{"compound": "Ca5InSi2", "space_group": "I4/mcm", "method": "r²SCAN", "E_f [eV/atom]": -0.6}
{"compound": "α-Li5AlO4", "method": "r²SCAN", "mean atomic volume [A^3/atom]": 9, "lab value": "Li5AlO4 (Pmmn): volume 9.35 Å³/atom (diffraction)"}
{"compound": "Rb2KGdI6", "space_group": "C2", "method": "r²SCAN+rVV10", "per-atom electron population of the occupied Rb(4p) states": 6.0, "VBM-referenced center of mass of the occupied Rb 4p partial DOS [eV]": -9.66, "per-atom electron population of the occupied K(3p) states": 6.0, "VBM-referenced center of mass of the occupied K 3p partial DOS [eV]": -12.73, "per-atom electron population of the occupied Gd(5d) states": 1.8, "per-atom electron population of the occupied Gd(4f) states": 7.1}
{"compound": "C6H7O3F", "space_group": "P1", "method": "r²SCAN+rVV10", "mean atomic volume [A^3/atom]": 8, "lab value": "volume 8.39 Å³/atom (150 K, diffraction)"}
{"compound": "intermetallic V2Ni8Pt", "space_group": "C2/m, #12", "method": "r²SCAN", "total magnetic moment per atom [μB per atom]": 0.2}
{"compound": "Gd2S3-type Sc2O3", "method": "r²SCAN", "modulus of rigidity [GPa]": 81.7, "Young's modulus of elasticity [GPa]": 213, "ν": 0.30, "ρ_calc [g/cm^3]": 4.44, "bulk modulus [GPa]": 175, "universal anisotropy": 1.0, "lab value": "Sc2O3 (Ia-3): Young's modulus 227.6 GPa (sonic resonance), Poisson's ratio 0.288 (polycrystal, 99.8% dense, ultrasonic pulse-echo), density 3.86 g/cm³ (calculated theoretical (pore-free) density), bulk modulus 154 GPa; Sc2O3 (cubic, Ia-3): shear modulus 90 GPa (293 K)"}
{"compound": "rubidium bismuth mercury fluoride RbBiHgF6", "space_group": "P312, #149", "method": "r²SCAN shifted to the HSE06 gap", "n(E ⊥ c) at 589 nm": 1.61, "index of refraction along c at a wavelength of 589 nm": 1.53}
{"compound": "NaCu2(SO4)2(OH)·H2O", "space_group": "Cm", "method": "HSE06", "calculated band-gap energy [eV]": 4.2}